Crystal & Symmetry & System & measured & Functional & Remark & Volume [Å^3/atom] \\
\hline
rhombohedral CdInBiTe & R3m & - & - & PBEsol0 & - & 35.4 \\
Cr2Mn & C2/m & +3% biaxial strain in the (010) plane & - & GGA-PBEsol & - & 11.3 \\
trigonal WMo$_{2}$S$_{2}$Se$_{2}$Te$_{2}$ & P3m1 & -2% biaxial strain in the (0001) plane & - & rVV10 & - & 21.9 \\
orthorhombic Cu$_{2}$GeSe$_{3}$ & Imm2 & - & Cu2GeSe3 (Cc): volume = 21.48 Å³/atom (293 K, diffraction) & GGA-PBEsol & - & 21.2 \\
tetragonal PbNiBiF & P4/nmm & -0.75% uniaxial strain along [001] & - & PET-OMAD-S (machine-learned potential) & - & 20.1 \\
rhombohedral Ge$_{5}$Te$_{6}$ & R$\bar{3}$m & - & - & r2SCAN+rVV10 & - & 27.0 \\
Ag4Zn2TiGeS8 & C2 & - & - & r2SCAN meta-GGA & - & 21.6 \\
Fe6CoNi & P-6m2 & - & - & MACE-MPA-0 (machine-learned potential) & - & 11.9 \\
cubic CoRh$_{2}$S$_{4}$ & Fd$\bar{3}$m & - & - & GGA-PBEsol & - & 15.4 \\
tetragonal BaSc$_{4}$Ga$_{5}$ & P4/mmm & - & - & r2SCAN meta-GGA & - & 21.0 \\
Mg3BN3 & P4/mmm & +1.5% biaxial strain in the (100) plane & unstrained Mg3BN3 (P63/mmc): volume = 12.46 Å³/atom (diffraction) & HSE06 hybrid DFT & - & 10.9 \\
YLuN2 & P-3m1 & +2.4% biaxial strain in the (0001) plane & - & WC & - & 14.3 \\
monoclinic RuWMoO$_{8}$ & Cm & +1.5% biaxial strain in the (100) plane & - & GGA-PBEsol & - & 13.5 \\
cubic AgCu$_{7}$ & Fm$\bar{3}$m & - & - & EAM (force field) & - & 12.7 \\
WSSe & P-6m2 & -0.5% biaxial strain in the (0001) plane & - & rev-vdW-DF2 & - & 19.1 \\
monoclinic MnCoNi$_{2}$ & C2/m & - & - & GGA-PBEsol & - & 10.8 \\
CuTiNS & R-3m & - & - & r2SCAN meta-GGA & - & 12.8 \\
β-MnB & - & - & volume = 8.59 Å³/atom (300 K, diffraction) & r2SCAN meta-GGA & - & 8.3 \\
HfNbSnS6 & P-31m & - & - & rev-vdW-DF2 & - & 21.4 \\
Pd3S & Cmcm & - & - & r2SCAN meta-GGA & - & 15.8 \\
cubic FeTi$_{2}$S$_{4}$ & Fd$\bar{3}$m & - & - & GGA-PBEsol & not the ground state & 17.2 \\
L12 NbRu$_{3}$ & - & - & - & MACE-MPA-0 (machine-learned potential) & - & 15.1 \\
TaFe4Hg & F-43m & - & - & HISS & - & 14.6 \\
Pb2CdSn2S5 & R-3m & +0.5% biaxial strain in the (0001) plane & - & r2SCAN meta-GGA & - & 24.6 \\
monoclinic C$_{6}$H$_{10}$S$_{2}$ & P2$_{1}$/c & +1.5% biaxial strain in the (001) plane & - & r2SCAN+D3(BJ) & - & 10.7 \\
Ga5Sb3Se3 & Pmm2 & - & - & BEEF-vdW & - & 29.9 \\
trigonal AuCuIn$_{2}$Bi$_{4}$ & P3m1 & -0.5% biaxial strain in the (0001) plane & - & PET-OMat-S (machine-learned potential) & - & 28.4 \\
monoclinic ScInSe$_{3}$ & P2/m & - & - & GGA-PBEsol & - & 29.3 \\
monoclinic PtNiGeSi & Pm & - & - & GGA-PBEsol & - & 14.0 \\
tetragonal Ba$_{2}$SnTiO$_{6}$ & P4/mmm & started as Pmm2 & - & WC & - & 13.5 \\
Mg2LaTaO6 & R-3 & - & - & HSE06 hybrid DFT & - & 12.8 \\
orthorhombic Hf$_{2}$TaVSi$_{4}$ & Pmm2 & - & - & MACE-MPA-0 (machine-learned potential) & - & 16.0 \\